First-principles data

formula & space group & case & experiment & method & remark & DD-RSH-CAM ionization potential [eV] & electron affinity (EA) from the DD-RSH-CAM hybrid functional [eV] \\
\hline
LaN$_{5}$Si$_{3}$ (100) surface & P2$_{1}$2$_{1}$2$_{1}$ & - & - & DD-RSH-CAM, as a correction to r2SCAN+rVV10 & about 0.8 eV more on a face of like energy & 5.26 & -0.15 \\
gunningite (ZnSO$_{4}$·H$_{2}$O) & - & (011) facet & - & DD-RSH-CAM, as a correction to r2SCAN+rVV10 & - & 10.90 & 1.37 \\
CuGaHg$_{2}$S$_{4}$ (102) surface & I-4 & - & - & DD-RSH-CAM, as a correction to r2SCAN+rVV10 & - & 6.24 & 4.92 \\
orthorhombic N$_{2}$SiZn (100) surface & Pna2$_{1}$ & - & - & DD-RSH-CAM, as a correction to r2SCAN+rVV10 & - & 7.40 & 1.79 \\
Ba$_{2}$SiTe$_{4}$ (10-1) surface & P2$_{1}$/m & - & - & DD-RSH-CAM, as a correction to r2SCAN+rVV10 & - & 4.53 & 2.46 \\
zincblende MgTe (110) surface & - & - & - & DD-RSH-CAM, as a correction to r2SCAN+rVV10 & - & 6.73 & 2.64 \\
β-GaLiO$_{2}$ (010) surface & - & - & - & DD-RSH-CAM, as a correction to r2SCAN+rVV10 & - & 9.31 & 2.13 \\
TlPO4 & Cmcm & (112) surface & - & DD-RSH-CAM, as a correction to r2SCAN+rVV10 & - & 10.38 & 6.25 \\
perovskite LaO$_{3}$Y (100) surface & - & - & - & DD-RSH-CAM, as a correction to r2SCAN+rVV10 & about 0.3 eV more on a face of like energy & 7.14 & -0.52 \\
cubic O$_{3}$Sc$_{2}$ (111) surface & Ia-3 & - & - & DD-RSH-CAM, as a correction to r2SCAN & - & 8.26 & 1.03 \\
Ba$_{4}$Nb$_{2}$O$_{9}$ (0001) surface & P6$_{3}$/m & - & - & DD-RSH-CAM, as a correction to r2SCAN & - & 5.10 & -1.71 \\
BaC$_{2}$N$_{2}$Se$_{2}$ (100) surface & C2/c & - & - & DD-RSH-CAM, as a correction to r2SCAN & - & 7.67 & 1.66 \\
ZnGa2GeN4 & Pmn21 & (110) surface, against: GaN & - & DD-RSH-CAM, as a correction to r2SCAN+rVV10 & - & 6.78 & 3.03 \\
N$_{8}$Si$_{6}$Sr (110) surface & Imm2 & - & - & DD-RSH-CAM, as a correction to r2SCAN & - & 5.57 & 0.18 \\
AgLa$_{3}$S$_{7}$Si (10-10) surface & P6$_{3}$ & - & - & DD-RSH-CAM, as a correction to r2SCAN+rVV10 & - & 6.43 & 3.37 \\
Ba$_{2}$O$_{8}$P$_{2}$Sr (0001) surface & R-3m & - & - & DD-RSH-CAM, as a correction to r2SCAN & - & 6.11 & -3.16 \\
InS$_{3}$Si (0001) surface & P-31m & - & - & DD-RSH-CAM, as a correction to r2SCAN+rVV10 & - & 6.91 & 4.44 \\
Co2Si-type GeSr$_{2}$ (010) surface & - & - & - & DD-RSH-CAM, as a correction to r2SCAN & - & 2.94 & 2.19 \\
BBaFO$_{3}$Zn (11-22) surface & P-6 & - & - & DD-RSH-CAM, as a correction to r2SCAN+rVV10 & a learned potential puts a cut that couldn't be used 0.19 J/m² lower & 8.32 & 0.54 \\
orthorhombic BaSi2 & Pnma & (010) surface & BaSi2 (Pnma): electron affinity 3.2 eV (film) & DD-RSH-CAM, as a correction to r2SCAN & - & 4.08 & 2.81 \\
F$_{6}$NaP (100) surface & Fm-3m & - & - & DD-RSH-CAM, as a correction to r2SCAN+rVV10 & - & 15.39 & -0.55 \\
F$_{6}$HgSn (01-12) surface & R-3 & - & - & DD-RSH-CAM, as a correction to r2SCAN+rVV10 & - & 13.25 & 5.27 \\
NdTe$_{4}$Tl (001) surface & P4/nbm & - & - & DD-RSH-CAM, as a correction to r2SCAN+rVV10 & 4f levels left out & 3.80 & 3.29 \\
Ag$_{2}$Cs$_{2}$Te$_{4}$Zr (010) surface & C222 & - & - & DD-RSH-CAM, as a correction to r2SCAN+rVV10 & - & 2.89 & 0.66 \\
C$_{2}$CaN$_{2}$Se$_{2}$ (100) surface & C2/c & - & - & DD-RSH-CAM, as a correction to r2SCAN & - & 7.45 & 2.16 \\